Simulation summary

r2SCAN predicts that Na2Eu2Ti3O10 (I4/mmm) has a Bader partial charge averaged over Na sites of 0.89 e, a Bader partial charge averaged over Eu sites of 2.06 e, a Bader partial charge averaged over Ti sites of 2.31 e and a Bader partial charge averaged over O sites of -1.28 e.

r2SCAN gives ZnNi2La5 (No. 140) a PDOS(EF) of lanthanum 5d orbitals per eV per atom of La of 1.01, a PDOS(EF) of lanthanum 4f orbitals per eV per atom of La of 0.11, a PDOS(EF) of nickel 3d orbitals per eV per atom of Ni of 0.31 and a PDOS(EF) of zinc 3d orbitals per eV per atom of Zn of 0.011.

r2SCAN shifted to the HSE06 gap gives CuCaNaF6 (No. 163) a refractive index n (λ → ∞) of 1.53, a clamped-ion dielectric permittivity ε(∞) of 2.33, a real part of the complex refractive index at 589 nm of 1.56, a long-wavelength birefringence of 0.040, a birefringence at a wavelength of 589 nm of 0.044 and an Abbe number (νd) of 22.

r2SCAN gives RhZnLa2O6 (No. 148) a Bader partial charge averaged over La sites of 2.16 e, a Bader partial charge averaged over Zn sites of 1.40 e, a Bader partial charge averaged over Rh sites of 1.57 e and a Bader partial charge averaged over O sites of -1.21 e.

HSE06 predicts that CaNa5Br7 (No. 63) has a calculated minimum direct band gap of 5.34 eV, a calculated electronic band gap Eg with SOC included of 5.20 eV and a calculated minimum vertical band gap in the presence of SOC of 5.20 eV.

HSE06 gives AlKSiS4 (No. 82) a calculated minimum direct band gap of 5.10 eV and a calculated electronic band gap Eg with SOC included of 4.99 eV.

r2SCAN gives lanthanum silver oxysulfide (No. 129) a me* of 0.41 m_0.

r2SCAN predicts that ZnLiNa2Cl5 (No. 36) has a me* of 0.47 m_0.

r2SCAN shifted to the HSE06 gap predicts that TcFr2F6 (No. 164) has a refractive index at 589 nm (E ⊥ c) of 1.61 and an index of refraction for c-polarized light (589 nm) of 1.59.

HSE06 predicts that GaIn4Br5 (No. 87) has a calculated minimum direct band gap of 1.87 eV and a calculated electronic band gap Eg with SOC included of 1.84 eV.

r2SCAN gives Ni3Y5 (No. 193) a calculated density of 5.70 g/cm^3.

r2SCAN predicts that Au4GaAl (P21/c) has a formation enthalpy of -0.18 eV atom⁻¹.

r2SCAN shifted to the HSE06 gap predicts that K7(P6O18)(NO3)·H2O (P1) has a refractive index n (λ → ∞) of 1.51, a clamped-ion dielectric permittivity ε(∞) of 2.29, a real part of the complex refractive index at 589 nm of 1.52, a long-wavelength birefringence of 0.053, a birefringence at a wavelength of 589 nm of 0.056 and an Abbe number (νd) of 77.

r2SCAN gives Ba2PdAu4Ga3 (P-4m2) a size of the Pd NMR quadrupolar coupling CQ of 28.4 MHz and a highest zero-field quadrupole resonance frequency of the Pd nuclei of 8.52 MHz.

r2SCAN gives Nb2PtGa (P4/mmm) a size of the Ga NMR quadrupolar coupling CQ of 29.5 MHz and a highest zero-field quadrupole resonance frequency of the Ga nuclei of 14.8 MHz.

r2SCAN predicts that Mo2V2C3 (No. 12) has an Im ε_inter at ħω = 0.5 eV of 66, an Im ε_inter at ħω = 0.75 eV of 54, an Im ε_inter at ħω = 1 eV of 53, an Im ε_inter at ħω = 1.25 eV of 37, an Im ε_inter at ħω = 1.5 eV of 30 and an Im ε_inter at ħω = 2 eV of 21.

r2SCAN predicts that La2MgIn8 (P4/mmm) has an Im ε_inter at ħω = 0.5 eV of 97, an Im ε_inter at ħω = 0.75 eV of 62, an Im ε_inter at ħω = 1 eV of 50, an Im ε_inter at ħω = 1.25 eV of 40, an Im ε_inter at ħω = 1.5 eV of 35 and an Im ε_inter at ħω = 2 eV of 19.

r2SCAN+rVV10 shifted to the HSE06 gap gives ZnLiFrPo2 (No. 119) a refractive index at 589 nm (E ⊥ c) of 3.01 and an index of refraction for c-polarized light (589 nm) of 2.87.

r2SCAN+rVV10 gives Ba2InSnS5 (Cmc21) an atomic volume of 26.4 Å³/atom.

r2SCAN+rVV10 gives Dy21Cs6S34Cl (No. 12) a chlorine 3p band centre (filled states only, valence band top at zero) of -1.89 eV.

r2SCAN gives Ca2Pt4GaAl3 (P-4m2) an Im ε_inter at ħω = 0.5 eV of 101, an Im ε_inter at ħω = 0.75 eV of 70, an Im ε_inter at ħω = 1 eV of 35, an Im ε_inter at ħω = 1.25 eV of 28, an Im ε_inter at ħω = 1.5 eV of 22 and an Im ε_inter at ħω = 2 eV of 12.

r2SCAN predicts that Ti3Cu2Ga4 (C2/m) (remark: metallic, and in good metals electrons carry most of the heat) has a ratio of bulk modulus to shear modulus of 1.55, a vl of 6.00 km s⁻¹, a vt of 3.53 km s⁻¹, a mean sound speed of 3.92 km s⁻¹, a θD of 476 K and a theoretical minimum κL of 1.2 W/(m K).

r2SCAN gives Pt6Pd2Ni (No. 12) a magnetization of 0.28 T and a degree of spin polarisation at the Fermi energy of -17 %.

r2SCAN+U predicts that FeBeGe2O6 (No. 15) has a principal EFG component Vzz at the Be site of -0.25 ×10²¹ V/m², an asymmetry parameter η of the Be EFG tensor of 0.79, a size of the Be NMR quadrupolar coupling CQ of 0.323 MHz, a highest zero-field quadrupole resonance frequency of the Be nuclei of 0.177 MHz, a principal EFG component Vzz at the Fe site of -13.4 ×10²¹ V/m² and an asymmetry parameter η of the Fe EFG tensor of 0.93.

r2SCAN predicts that WMo2Al (Ama2) has a modulus of rigidity of 137 GPa, a Young's modulus of 347 GPa, a negative ratio of transverse to axial strain of 0.26, a calculated density of 11 g/cm^3, a bulk modulus of elasticity of 246 GPa and a universal anisotropy of 0.19.

r2SCAN gives ZrNb3Sn2C2 (P3m1) a N(EF) including spin-orbit coupling of 0.51 per eV per atom.

r2SCAN predicts that Pt2Sc7Se2 (No. 44) has a slope of ln(magnetic moment) vs. ln(volume) of 5.86 and a bulk modulus of elasticity of 88.7 GPa.

r2SCAN predicts that ZnIrCaSi2 (No. 119) has a resistivity–mean free path product along the worst axis of 16.2 ×10⁻¹⁶ Ω m².

HSE06 gives TiHfCuS4 (No. 74) a max. abs. magnetic moment per Ti atom (within atomic spheres) of 0.76 μ_B.

r2SCAN+rVV10 predicts that C11H14O3 (P1) has an atomic volume of 8.1 Å³/atom. As measured, it has a volume of 8.74 Å³/atom (293 K, diffraction).

r2SCAN+U predicts that RbNaNpCl5 (C2/c) has a net magnetization of 0.50 Bohr magnetons per atom.

r2SCAN+rVV10 predicts that SnK3Rb3I8 (No. 166) has a principal EFG component Vzz at the Rb site of -1.54 ×10²¹ V/m², an asymmetry parameter η of the Rb EFG tensor of 0.86, a size of the Rb NMR quadrupolar coupling CQ of 4.97 MHz, a highest zero-field quadrupole resonance frequency of the Rb nuclei of 2.77 MHz, a principal EFG component Vzz at the K site of 0.54 ×10²¹ V/m² and an asymmetry parameter η of the K EFG tensor of 0.53.